| formula | space group | system | theory | remark | result | lab value |
|---|---|---|---|---|---|---|
| BeHg3Te4 | P-43m | - | HSE | - | calculated band gap E_g 0.97 eV | - |
| Ba6Ni5O15 | R32 | - | GGA-PBEsol | - | calculated ε(lowest unoccupied) − ε(highest occupied) 0.029 eV | - |
| Cu5Co3Ni6 | Cm | - | GGA-PBEsol | - | formation enthalpy 0.06 eV/atom | - |
| ordered Cd0.5Zn0.5S0.75Se0.25 | Fmm2 | point defect S_i^×, 32-site supercell | HSE | - | largest displacement of a host atom 1.099 Å | - |
| Sc2Pt3Sn | P-3m1 | - | r2SCAN+SOC | doubtful: it includes the strain energy of another functional's geometry | formation enthalpy -1.04 eV/atom | - |
| YSc3In3N7 | Cm | point defect Hg_In (site 2 of 3), 1-in-9 replacement | HSE | - | calculated largest spacing between adjacent energy levels near the Fermi level 2.425 eV; calculated ε(lowest unoccupied) − ε(highest occupied) 0.000 eV | - |
| MnSb2O6 | P-31m | - | N12 | - | largest on-site spin moment 4.487 μB | MnSb2O6 (P321): ordered moment 4.6 μB (for Mn, at 2.6 K, by neutron diffraction, on a powder) |
| Ta2N | P-31m | - | HISS | - | density of states within about 0.4 eV of the Fermi energy 0.266 states/eV per atom | - |
| EuZn2 | Imma | - | PET-OMat-S (machine-learned potential) | - | formation enthalpy -0.33 eV/atom | - |
| Mn2Co3Ni3 | P4mm | - | PET-OMat-S (machine-learned potential) | - | formation enthalpy -0.02 eV/atom | - |
| Ir5Rh4 | I4/mmm | (001) surface, 7.6 Å film | vdW-DF | doubtful: it includes the strain energy of another functional's geometry | γ_surf 2.61 J m-2 | - |
| TaAlB | Cmcm | - | HSE | - | calculated band gap E_g 0.00 eV | - |
| HfNb2MoC4 | C2/m | (010) surface, 4.7 Å film | r²SCAN | - | density of states within about 0.2 eV of the Fermi energy 0.548 states/eV per atom | - |
| SrCuGaN | P4/nmm | - | rev-vdW-DF2 | doubtful: it includes the strain energy of another functional's geometry | formation enthalpy -0.51 eV/atom | - |
| (100) UFe2Si2 surface | I4/mmm | film thickness 3.9 Å | PET-OMat-S (machine-learned potential) | - | γ_surf 1.69 J m-2 | - |
| ordered Hf0.5Ti0.5SeTe | P3m1 | point defect As_Te (site 1 of 4), 1-in-12 replacement | optB88-vdW | - | density of states within about 0.4 eV of the Fermi energy 0.395 states/eV per atom | - |